r²SCAN predicts that Zr3H4 in Fd-3m has an average volume per atom of 12 Å^3/atom.
r²SCAN gives BeZr2B3 in Pmma (without spin polarization) an average volume per atom of 11 Å^3/atom.
r²SCAN+U predicts that V2SiO5 in Fddd has an average volume per atom of 11 Å^3/atom.
r²SCAN gives Mo2Sm2C3 in C2/m an average volume per atom of 16 Å^3/atom.
r²SCAN+rVV10 predicts that PdTeCl2 in P-1 has an average volume per atom of 24 Å^3/atom.
r²SCAN predicts that Ba2AgUO6 in I4/m has an average volume per atom of 16 Å^3/atom.
r²SCAN gives Li8Fe3N6 in C2/c an average volume per atom of 10 Å^3/atom.
r²SCAN predicts that In2La in P6/mmm has an average volume per atom of 28 Å^3/atom.
r²SCAN+rVV10 gives GeNb2Te4 in P21/c an average volume per atom of 27 Å^3/atom.
r²SCAN+rVV10 gives V2O5 in Pnma an average volume per atom of 12 Å^3/atom. In the lab, V2O5 (Pmmn) shows a volume of 12.91 Å³/atom (diffraction).
r²SCAN gives PdGdAs in R3m an average volume per atom of 21 Å^3/atom.
r²SCAN predicts that Pt7Rh2B in R3m has an average volume per atom of 14 Å^3/atom.
r²SCAN gives Ni3Mn2Sb2 in Pn-3m an average volume per atom of 15 Å^3/atom.
r²SCAN gives B2 AuZn in Pm-3m an average volume per atom of 16 Å^3/atom. As measured, it has a volume of 16.23 Å³/atom (diffraction).
r²SCAN+rVV10 predicts that Sn2P2S6 in P-1 has an average volume per atom of 24 Å^3/atom. Measurements on Sn2P2S6 (P21/c) find a volume of 22.66 Å³/atom (diffraction).
r²SCAN predicts that alpha-LaB3O6 has an average volume per atom of 11 Å^3/atom. In the lab, it shows a volume of 10.60 Å³/atom (diffraction).
HSEsol gives AgKTe in P63/mmc an average volume per atom of 31 Å^3/atom.
r²SCAN gives VTaO5 in P4/n an average volume per atom of 13 Å^3/atom. Experimentally, VTaO5 (Pnma) has a volume of 16.19 Å³/atom (diffraction).
HSE predicts that α-NaMnO2 in C2/m has an average volume per atom of 11 Å^3/atom. In experiments on it, the volume is 10.70 Å³/atom (diffraction).
r²SCAN predicts that ThCaF6 in P-6 has an average volume per atom of 15 Å^3/atom.
r²SCAN+U+rVV10 gives WCrCl6 in P-31m an average volume per atom of 25 Å^3/atom.
r²SCAN+rVV10 gives Ba3TaTe5 in P-62m an average volume per atom of 33 Å^3/atom.
r²SCAN+rVV10 predicts that SnCs2Br2Cl4 in I4/mmm has an average volume per atom of 32 Å^3/atom.
r²SCAN predicts that AlLa3 in Pm-3n has an average volume per atom of 32 Å^3/atom.